Calculated properties

C15 HoRh₂ was studied in PBE+D3, where its E_f equals -0.75 eV per atom.

Experiment gives Li2O (Fm-3m) a bulk modulus of 75 GPa (antifluorite (alpha), powder XRD under pressure). Within RPA, α-Li₂O (r2SCAN-optimized structure) is found to have an incompressibility of 87 GPa.

inverse spinel CoFe₂O₄ [No. 74] was studied in rev-vdW-DF2, where its a equals 5.900 Å, its lattice parameter b equals 5.807 Å and its c-axis length equals 8.307 Å.

Within r²SCANh, PrFe4P12 [Im-3] is found to have a c33 of 357 GPa, a c44 of 130 GPa and a c66 of 130 GPa.

sulvanite Cu3NbS4 [P-43m] was studied in RPBE, where its E_f equals -0.60 eV per atom.

Within PBE+D3, LuIr2 [Fd-3m] is found to have an E_f of -0.77 eV per atom.

Measurements on LuIr (Pm-3m) find a volume of 18.46 Å³/atom (diffraction). Within BLYP, B2 LuIr [Pm-3m] is found to have an atomic volume of 19.8 A^3/atom.

Experiment gives YbS (Fm-3m) a bulk modulus of 72 GPa (powder, high-pressure X-ray diffraction). Within SCAN, NaCl-type YbS is found to have an incompressibility of 73 GPa.

As measured, V4O7 (P-1) has a Debye temperature of 729 K. Magnéli phase V₄O₇ was studied in HSE06, where its Debye temperature (Θ_D) equals 706 K.

Within HSE06+D3, NdScO3 [Pnma] is found to have a c33 of 308 GPa, a c44 of 95.1 GPa and a c66 of 114 GPa.

As measured, Ni2MnSn (Fm-3m) has a volume of 13.91 Å³/atom (diffraction). Within PET-OMat (a learned potential that was trained on PBE), at its own relaxed structure and not DFT's, full-Heusler Ni₂MnSn is found to have an atomic volume of 13.8 A^3/atom.

Experiment gives BiSI (Pnma) a smallest direct gap of 1.63 eV (room-temperature photoluminescence peak). Within CAM-B3LYP, demicheleite-(I) (BiSI) (at the r2SCAN+rVV10 geometry) is found to have a calculated min. direct gap of 4.99 eV.